{"compound": "Au1 Gd2 Sn4", "space_group": "P-4m2", "method": "SevenNet-0 (machine-learned potential)", "remark": "without LO-TO splitting", "top zone-centre optical mode [cm⁻¹]": 137}
{"compound": "brookite (TiO2)", "system": "+3% (100) biaxial strain", "method": "GFN1-xTB (tight binding)", "remark": "without LO-TO splitting", "top zone-centre optical mode [cm⁻¹]": 691, "experiment": "unstrained TiO2 (rutile, P42/mnm): highest zone-centre phonon 826 cm⁻¹ (B2g, highest Raman-active mode)"}
{"compound": "Al2 Ga1 In1 O6", "space_group": "Cm", "system": "-1% (010) biaxial strain", "method": "SevenNet-0 (machine-learned potential)", "remark": "without LO-TO splitting", "top zone-centre optical mode [cm⁻¹]": 780}
{"compound": "wurtzite InSb", "space_group": "P63mc", "system": "ε_[1-100] = -0.75%, uniaxial", "method": "PET-OMAD-S (machine-learned potential)", "remark": "without LO-TO splitting", "top zone-centre optical mode [cm⁻¹]": 175, "experiment": "unstrained InSb (zinc blende, F-43m): highest zone-centre phonon 180 cm⁻¹ (Raman spectroscopy)"}
{"compound": "Co1 Ni2 Pd3", "space_group": "Amm2", "method": "EAM (force field)", "remark": "without LO-TO splitting", "top zone-centre optical mode [cm⁻¹]": 242}
{"compound": "C1 Hf2 N2 Zr2", "space_group": "R3m", "method": "SevenNet-l3i5 (machine-learned potential)", "remark": "without LO-TO splitting", "top zone-centre optical mode [cm⁻¹]": 587}
{"compound": "S1 Sb1 Zn1", "space_group": "Pnma", "method": "PET-OMat-S (machine-learned potential)", "remark": "without LO-TO splitting", "top zone-centre optical mode [cm⁻¹]": 290}
{"compound": "O6 Pb2 Ti1 Zr1", "space_group": "P4/mmm", "method": "SevenNet-0 (machine-learned potential)", "remark": "without LO-TO splitting", "top zone-centre optical mode [cm⁻¹]": 713}